platinum(II) sulfate (PtSO4) [C2/c] by r2SCAN => net magnetic moment μ 0.00 μB/atom
tin disulfide (SnS2) [Ibam], (010) surface plane by r2SCAN+rVV10 => surface energy γ 0.13 J m⁻²
TbZnAsO [P4/nmm] by r2SCAN => shear modulus μ 41 GPa, Young's modulus E 107 GPa
PbVNi2 [Pmm2], (001) surface plane, slab: large by RPBE => hydrogen adsorption energy calculated with the RPBE functional -0.18 eV, *OH adsorption energy ΔE from RPBE 0.78 eV, H adsorption energy minus OH adsorption energy (RPBE) -0.96 eV
IrCo2Cu3O6 [C2/m] by r2SCAN => net magnetic moment μ 0.00 μB/atom
Cs4Li3MgAsTe3 [C2/m] by HSE06+D3 => ΔEf -1.13 eV/atom
YGeTe [P-3m1] by vdW-DF3-opt2 => ΔEf -0.86 eV/atom
ScCu2YTe2Se2 [R3m] by HSE06 => ΔEf -1.23 eV/atom
Zr11HfSi6 [Fmm2] by r2SCAN => ρ 6.45 g/cm3, formation energy with respect to competing phases 1 meV atom⁻¹, cohesion energy 6.21 eV/atom, total density of states (TDOS) at EF 0.43 per eV per atom
Sc4LaO6 [Cmcm] by r2SCAN => ΔEf -3.41 eV/atom
ZnCd2Te2Se [Cmc2_1] by r2SCAN+rVV10 => ΔEf -0.59 eV/atom
ZnNiBa2 [R3m] by r2SCAN+rVV10 => net magnetic moment μ 0.00 μB/atom
MgLi2F4 [P4_122] by r2SCAN => net magnetic moment μ 0.00 μB/atom
MgZn4O5 [I-4] by the study of doping limits (r2SCAN, against HSE06's band edges) => E_pin(p-type) − E_VBM 0.20 eV, n-type doping limit below the CBM -1.71 eV
Mo4Ag12O17 [P2/m] by r2SCAN+U => ΔEf -1.04 eV/atom
YZrRe2Os2 [Cmc21], (101) surface by r2SCAN => surface energy γ 2.67 J m⁻²
YLuO3 [P6_3/mmc] by r2SCAN+rVV10 => bulk modulus B0 155 GPa
WSrRaO5 [Pnma] by r2SCAN => ρ 8.06 g/cm3, formation energy with respect to competing phases 26 meV atom⁻¹, cohesion energy 6.08 eV/atom
V2PaSi2C [I4/mmm], (110) surface plane by r2SCAN => work function 3.65 eV
high-temperature barium metasilicate, N-on-O substitution (N_O) by r2SCAN, against HSE06's band edges => deepest defect transition level, from the nearer of the VBM and CBM 2.35 eV, peak emission energy Eem of the defect 2.81 eV, classical barrier for nonradiative carrier capture 1.61 eV
SnTl2O3 [Cmcm] by r2SCAN => atomic volume 18.5 A^3/atom
W2OsN [P-6m2] by PBEsol => net magnetic moment μ 0.00 μB/atom
Cs3RbLi3Te3 [P4/nmm] by r2SCAN+rVV10 => ρ 3.76 g/cm3, formation energy with respect to competing phases 17 meV atom⁻¹, cohesion energy 2.68 eV/atom, total density of states (TDOS) at EF 0.11 per eV per atom
CeSi [I41/amd] by r2SCAN => maximum local magnetic moment 1.12 Bohr magnetons, magnetization 0.00 T, spin polarization ratio at the Fermi energy (absolute value) 0.00 %, energy change from FM to the most stable non-FM ordering -16.7 meV per magnetic atom; vs experiment: CeSi (orthorhombic FeB-type, Pnma): saturation moment per atom 0.875 μB (single crystal)
Ca3GeO5 [P4/ncc] by r2SCAN+rVV10 => ΔEf -2.91 eV/atom
Ca2VO3 [P-3m1] by HSE06 => calculated band gap 3.12 eV
V3Ca5O13 [P-3] by r2SCAN+U => shear modulus μ 26 GPa, Young's modulus E 68 GPa
Pd4SrNaSi4 [P4mm] by r2SCAN => net magnetic moment μ 0.00 μB/atom
KAg2VO4 [I-42m] by r2SCAN+rVV10 => net magnetic moment μ 0.00 μB/atom
Cu4Cs2Te3S12 [R3] by r2SCAN+rVV10 => ΔEf -0.24 eV/atom
BeB2C2 [P-3m1] by r2SCAN => net magnetic moment μ 0.00 μB/atom
RhSrGe3 [I4mm], (100) surface plane by r2SCAN => work function 3.79 eV